Computed values

Task: estimate the LDA (VWN) result for WMoS4 (space group P-6m2, hexagonal).
Answer: calculated band gap 0.73 eV
Experimentally, WMoS4 (alloy, P63/mmc) has a band gap of 1.4 eV (photoluminescence at ambient conditions).